Computed values

NbSrF₆ [Fm3̄m] was studied in MS1, where its V/N equals 21 Å³ per atom.
Within HSE06, PtCoMnMg [F4̄3m] is found to have a V/N of 15 Å³ per atom.
PX-phase TiPbO₃ was studied in r²SCAN, where its V/N equals 15 Å³ per atom. In the lab, it shows a volume of 14.65 Å³/atom (293 K, diffraction).
InKI₃ [R3̄] was studied in SevenNet-l3i5 (machine-learned potential), where its V/N equals 48 Å³ per atom.
AuCl3 [P21/c] (at 0.5 GPa) was studied in rev-vdW-DF2, where its V/N equals 25 Å³ per atom. Measurements on AuCl3 (P21/c) at ambient pressure find a volume of 26.81 Å³/atom (diffraction).
Within HSE06, HfSn₃O₈ [C222] is found to have a V/N of 14 Å³ per atom.
Within GFN1-xTB (tight binding), Pb₃SeTe₂ [Cmmm] is found to have a V/N of 24 Å³ per atom.
CaMgNiGa2 [P4/mmm] (at 3 GPa) was studied in r²SCAN, where its V/N equals 19 Å³ per atom.
Mg₃BN₃ [P4/mmm] (+1% biaxial strain in the (001) plane) was studied in HSE06, where its V/N equals 11 Å³ per atom. In the lab, unstrained Mg3BN3 (P63/mmc) shows a volume of 12.46 Å³/atom (diffraction).
Sn₃GeSi₈ [Cm] was studied in LDA, where its V/N equals 24 Å³ per atom.
Sn4Zn2S3Se3 [C2/m] was studied in GGA-PBEsol, where its V/N equals 23 Å³ per atom.
BiSc₃SeS₅ [P2₁/m] was studied in MACE-MPA-0 (machine-learned potential), where its V/N equals 22 Å³ per atom.
Within r²SCAN, ZnS [P63mc] is found to have a V/N of 20 Å³ per atom. As measured, it has a volume of 19.78 Å³/atom (16-layer polytype, diffraction).
Within TM, GaFe₆Ge [P4/mmm] (+3% biaxial strain in the (001) plane) is found to have a V/N of 12 Å³ per atom.
CdMg5Te6 [P3m1] was studied in GGA-PBEsol, where its V/N equals 34 Å³ per atom.
BiTe [Fm3̄m] was studied in GGA-PBEsol, where its V/N equals 33 Å³ per atom. Experimentally, it has a volume of 33.85 Å³/atom (diffraction).
Within r²SCAN, Al₂NiTi [P4/mmm] is found to have a V/N of 14 Å³ per atom.
Al₄RhCoIr [Amm2] (-1% biaxial strain in the (001) plane) was studied in r²SCAN, where its V/N equals 14 Å³ per atom.
Pt7Al [Fm-3m] (at 4 GPa) was studied in GGA-PBEsol, where its V/N equals 15 Å³ per atom.
Within GGA-PBEsol, CuLaSe₃ [R3̄c] is found to have a V/N of 22 Å³ per atom.
Within r²SCAN+D3(BJ), Ga₂TeS [R3m] (-3% uniaxial strain along [1-100]) is found to have a V/N of 25 Å³ per atom.
ZrHfO₄ [Cmmm] was studied in MACE-MPA-0+D3(BJ) (machine-learned potential), where its V/N equals 13 Å³ per atom.
GaPtMo [Cmmm] (+1% uniaxial strain along [100]) was studied in HSE06 (remark: doubtful: it relaxed to a cell whose proportions differ from the given one's by over 8%), where its V/N equals 15 Å³ per atom.
Within MACE-MPA-0 (machine-learned potential), Sn₂ZnHgSb₄ [C2] is found to have a V/N of 34 Å³ per atom.